Computed values

Q: What does DFT-PBE give for Sn$_2$TiKO$_6$ (space group Amm2)?
A: The formation energy is -1.72 eV per atom.

Q: What does DFT-PBEsol give for PbSn$_3$In$_4$ (space group I$\bar{4}$2m)?
A: The volume is 27.1 Å³ per atom.

Task: estimate the DFT-r2SCAN result for the (110) surface of TiNbRu2 (space group Fm-3m) (4.4 Å film) (remark: doubtful).
Answer: density of states within about 0.2 eV of the Fermi level 0.810 states/eV per atom

Q: What does RPBE give for a (11$\bar{2}$0)-cut slab of lanthanum lutetium oxide (LaLuO$_3$) (about 8 Å thick (on the ordered crystal's own axes))?
A: The ionization energy is 3.94 eV.

Q: What does DFT-PBEsol give for Ta3Mo2 (space group Fmmm)?
A: The calculated band gap is 0.00 eV.

Q: What does DFT-r2SCAN give for the (111) surface of Mo (space group Im-3m) (9.9 Å film)?
A: The work function is 4.04 eV.
Experiment gives it a work function of 4.4 eV (single crystal, (111) face, thermionic emission).

Task: estimate the DFT (LDA) result for ordered In$_{0.5}$Al$_{0.5}$Sb(11$\bar{2}$0) (space group R3m) (11.1 Å film).
Answer: electron affinity 4.39 eV

Task: estimate the MACE-MPA-0 (machine-learned potential) result for SnTiBa$_2$O$_6$ (space group Fm$\bar{3}$m).
Answer: volume 13.8 Å³ per atom

Q: What does DFT-PBEsol give for BaPCl (space group Cc) (remark: without LO-TO splitting)?
A: The highest zone-center phonon is 293 cm⁻¹.

Q: What does PBE+D3 give for the (11-20) surface of BaAg2S2 (space group P-3m1) (8.8 Å film)?
A: The surface energy is 0.72 J/m².

Task: estimate the DFT-PBE result for ordered W$_{0.5}$Mo$_{0.5}$(110) (space group P4/mmm) (4.5 Å film).
Answer: density of states within about 0.2 eV of the Fermi level 0.969 states/eV per atom

Q: What does PET-MAD-S 1.6 (machine-learned potential) give for Al$_2$Ru(110) (space group I4/mmm) (4.5 Å film)?
A: The surface energy is 1.94 J/m².

Q: What does DFT-PBE give for Ga$_2$BP$_3$ (space group Pm)?
A: The volume is 17.5 Å³ per atom.

Task: estimate the DFT-PBE result for Al$_{12}$Hf$_3$Sc (space group P4mm).
Answer: density of states within about 0.4 eV of the Fermi level 0.290 states/eV per atom

Task: estimate the DFT-r2SCAN result for tungsten on the chromium site in Cr$_2$Rb$_3$Cl$_9$ (space group P6$_3$/mmc) (1 in 4).
Answer: largest spin moment on one atom 2.648 μB

Q: What does DFT-PBEsol give for ordered AlSb$_{0.75}$As$_{0.25}$ (space group P$\bar{4}$3m)?
A: The hole mass (harmonic mean over directions) is 0.176 m_e, the shear modulus (Hill average) is 30.91 GPa, the Young's modulus (Hill average) is 78.67 GPa, the highest zone-centre vibration of the computed cell is 348.8 cm⁻¹ and the energy of mixing from AlSb and AlAs in the F-43m structure is 23.06 meV/atom.

Q: What does DFT-PBEsol give for neutral selenium on the sulfur site (site 2 of 3) in ordered ZnS$_{0.6}$Se$_{0.4}$ (space group Cm) (30-atom cell)?
A: The mean outward shift of the defect site's first shell of neighbours is 0.087 Å and the largest shift of a host atom is 0.088 Å.

Q: What does DFT-PBEsol give for MoGeC2 (space group P3m1)?
A: The volume is 12.3 Å³ per atom.

Q: What does DFT-PBE give for Hf$_5$CN$_4$(001) (space group I4/m) (6.8 Å film)?
A: The surface energy is 1.53 J/m².

Task: estimate the DFT-PBE result for aluminum on the gallium site in B2 GaCo (space group Pm$\bar{3}$m) (1 in 16).
Answer: lattice constant a 2.889 Å, mean distance from the doped site to its 8 nearest neighbours 2.502 Å and change in volume per atom -0.204 %

Task: estimate the DFT-PBE result for Mg$_2$PdPt(010) (space group C2/m) (4.5 Å film).
Answer: mean distance to the nearest neighbour 2.680 Å, distance between the film's outermost nuclei 3.270 Å and shortest distance between two atoms 2.638 Å

Q: What does DFT-r2SCAN give for molybdenum at a substitutional site in wolfram (W) (space group Im$\bar{3}$m) (1 in 32) (remark: doubtful: it includes the strain energy of another functional's geometry)?
A: The substitution energy is 0.01 eV.

Q: What does DFT-PBEsol give for NiCoFe (space group I4mm)?
A: The density of states within about 0.2 eV of the Fermi level is 1.140 states/eV per atom, the mean Fermi velocity is 2.621 10⁵ m/s, the spin polarisation near the Fermi level is -65.26 % and the largest spin moment on one atom is 2.471 μB.

Q: What does DFT-PBEsol give for SnZrGe$_2$O$_8$ (space group C222)?
A: The volume is 12.3 Å³ per atom.

Task: estimate the DFT-PBEsol result for Ni$_3$PtSi$_4$ (space group Pmc2$_1$).
Answer: density of states within about 0.4 eV of the Fermi level 0.288 states/eV per atom

Task: estimate the DFT (LDA) result for zirconium on the tantalum site (site 2 of 2) in ordered Ta$_{1.5}$Nb$_{1.5}$Sn (space group Pmm2) (16.7% Zr) (remark: doubtful).
Answer: density of states within about 0.4 eV of the Fermi level 1.046 states/eV per atom

Task: estimate the DFT-r2SCAN result for the (010) face of lithium selenoindate (LiInSe$_2$) (space group Pna2$_1$) (4.2 Å film).
Answer: calculated band gap 2.69 eV
Measurements on bulk LiInSe2 (Pna21) find a band gap of 2.83 eV (300 K, UV-vis-NIR transmission).

Task: estimate the DFT-PBE result for Al$_2$GaAs$_2$P (space group Cm).
Answer: density 3.724 g/cm³, mean distance to the nearest neighbour 2.420 Å, lattice constant a 13.27 Å, lattice constant b 4.002 Å, lattice constant c 5.654 Å and β of the conventional cell 115.2 °

Task: estimate the rev-vdW-DF2 result for a 2D sheet of tungstyl chloride (WO$_2$Cl$_2$) (space group Pmc2$_1$) (1 layer).
Answer: formation energy -1.73 eV per atom

Q: What does DFT-PBE give for a 2D sheet of ordered W$_{0.5}$Mo$_{0.5}$Te$_2$ (space group C2/m) (2 layers) (remark: doubtful)?
A: The electron effective mass is 0.52 electron masses.

Task: estimate the vdW-DF-C09 result for W3MoTe8 (space group Pmm2).
Answer: calculated widest gap near the Fermi level 0.794 eV and calculated gap between filled and empty levels 0.794 eV

Task: estimate the Stillinger-Weber (force field) result for ZnCdSeTe (space group P3m1).
Answer: volume 28.1 Å³ per atom